At the GGA-PBEsol level, the Ge_Sn defect (site 2 of 3) in La₂Pt₃AgSn₄ (#115) (1 in every 16 substituted) shows a mean density of states in a window of roughly ±0.4 eV centred on E_F of 0.463 states/eV per atom.
At the optPBE-vdW level, the (10-10) BaCu₂Al surface (#194) (11.1-Å-thick slab) (remark: doubtful) shows a mean density of states in a window of roughly ±0.2 eV centred on E_F of 0.496 states/eV per atom.
According to MACE-MPA-0 (machine-learned potential), IrNiRu2Cu2 (C2/m) has a bulk elastic modulus of 220 GPa.
At the r²SCAN level, Mg3YPd4 (P4/mmm) shows an a of 4.657 angstrom and a unit cell dimension c of 6.378 angstrom.
At the HSE level, the Seᵢ⁰ defect in Ca₈N₄Se (#119) (26-atom simulation cell, with respect to the elemental phases) (remark: doubtful: it includes the strain energy of another functional's geometry) shows a formation enthalpy of -3.29 eV.
According to rev-vdW-DF2, the Nᵢ⁰ defect in GaAl₄B₃N₈ (#8) (supercell of 48 atoms) has a net spin magnetization integrated over the cell of 1 Bohr magnetons and a max. atomic spin moment m_s of 0.270 Bohr magnetons.
At the r2SCAN+rVV10 level, ordered W₀.₂₅Mo₀.₇₅Se₂ (#44) shows an a of 3.304 angstrom, a b-axis length of 26.21 angstrom and a unit cell dimension c of 5.724 angstrom.
At the DFT-LDA level, NbVMo₂Pt₈ (#69) (remark: doubtful: it includes the strain energy of another functional's geometry) shows a formation energy from the elements of -0.52 eV atom⁻¹.
At the r²SCAN level, the Hᵢ⁰ defect in copper(I) chromite (#12) (32-atom simulation cell, with respect to the elemental phases) (remark: doubtful: it includes the strain energy of another functional's geometry) shows a formation enthalpy of 0.94 eV.
At the HSE level, the (100) HfZrNb₂Si₂ surface (#107) (7.6-Å-thick slab) shows a vacuum work function of 3.93 eV.
At the PET-OMat-S (machine-learned potential) level, the (10-11) Co₄Pd surface (#164) (8.8-Å-thick slab) shows a surface formation energy of 2.02 J/m2.
According to r²SCAN, the (100) Ti₂MoAl₃ surface (#65) (6.1-Å-thick slab) has a vacuum work function of 4.30 eV.
At the GGA-PBEsol level, the (001) Co₂Pt surface (#141) (16.4-Å-thick slab) shows a mean density of states in a window of roughly ±0.2 eV centred on E_F of 1.214 states/eV per atom and a max. atomic spin moment m_s of 1.961 Bohr magnetons.
At the mBEEF level, AgAuCu₂In₈ (#139) shows a volume per atom of 22.1 Å³ per atom.
At the vdW-DF3-opt2 level, a 2D form of thallium(III) oxychloride (#59) (thickness of 2 layers) shows an EA of 6.67 eV.
At the GGA-PBEsol level, the (11-20) surface of Ru2Ir2Co (R3m) (6.7 Å film) shows a mean density of states in a window of roughly ±0.2 eV centred on E_F of 1.356 states/eV per atom, a spin polarisation of the electronic states near the Fermi level of -5.48 % and a max. atomic spin moment m_s of 1.653 Bohr magnetons.
At the r2SCAN+SOC level, the V_Se⁰ defect (3-fold site) in Chevrel-phase Mo₆BiSe₈ (supercell of 30 atoms) shows a mean density of states in a window of roughly ±0.4 eV centred on E_F of 0.474 states/eV per atom.
At the r2SCAN-L level, the (001) SrZn surface (#62) (9.3-Å-thick slab) shows a calculated band gap of 0.00 eV.
At the revTPSS level, Ca₂ZrSnP₄ (#10) (remark: doubtful: it includes the strain energy of another functional's geometry) shows a formation energy from the elements of -0.91 eV atom⁻¹.
At the r2SCAN+SOC level, BaMgPdAl (R3m) shows a mean density of states in a window of roughly ±0.2 eV centred on E_F of 0.708 states/eV per atom and an average v_F of 4.627 10⁵ m/s.
According to MS1, the In_Al defect in Mn₂CoAl (#216) (1 in every 8 substituted) has a net spin magnetization integrated over the cell of 64 Bohr magnetons and a max. atomic spin moment m_s of 3.584 Bohr magnetons.
According to HISS, Ba₂ThS₆ (#137) has a calculated band gap of 2.84 eV. Measurements on Ba2ThS6 (P42/nmc) find a band gap of 2.46 eV (optical measurement).
At the HSEsol+SOC level, the (100) RbMgSb surface (#129) (12.1-Å-thick slab) shows a valence band maximum below the vacuum level of 3.71 eV.
At the N12 level, the Ag_Li defect in LiBa₂RuO₆ (#225) (1 in every 4 substituted) shows a mean density of states in a window of roughly ±0.4 eV centred on E_F of 0.567 states/eV per atom, a spin polarisation of the electronic states near the Fermi level of 34.27 %, a net spin magnetization integrated over the cell of 4.503 Bohr magnetons and a max. atomic spin moment m_s of 0.657 Bohr magnetons.
According to WC, the (100) mixed-valence perovskite CsAuBr₃ surface (7.6-Å-thick slab) has a valence band maximum below the vacuum level of 6.38 eV.
According to GGA-PBEsol, MnSn₄Te₅ (#79) (remark: not the ground state) has a C44 of 13.75 GPa, a max. atomic spin moment m_s of 4.317 Bohr magnetons, a ν (Hill average) of 0.262, a polycrystalline longitudinal elastic wave velocity v_l of 3.453 km/s, a polycrystalline transverse sound velocity of 1.962 km/s and a Debye temperature from elastic constants of 210.1 K.
At the DFT-LDA level, a neutral Ga-on-P antisite in GaAl3PAs3 (Amm2) (64-atom cell) shows a net spin magnetization integrated over the cell of 0.004 Bohr magnetons and a max. atomic spin moment m_s of 0.001 Bohr magnetons.
According to GGA-PBEsol, PdNi₄ (#139) has a bulk elastic modulus of 221 GPa.
According to GGA-PBEsol, SrAg₆In₄ (#143) has a mean density of states in a window of roughly ±0.4 eV centred on E_F of 0.387 states/eV per atom.
At the r²SCAN level, Sc4ZrPd5 (P4/mmm) shows an a of 3.264 angstrom and a unit cell dimension c of 16.91 angstrom.
At the r2SCAN+rVV10 level, a 2D form of Pt₂SSe₂Te (#4) (1 ML) (remark: doubtful) shows an electron effective mass of 0.65 m_e.
According to optPBE-vdW, the (110) NbMo surface (#227) (9.0-Å-thick slab) (remark: doubtful: it includes the strain energy of another functional's geometry) has a surface formation energy of 2.56 J/m2.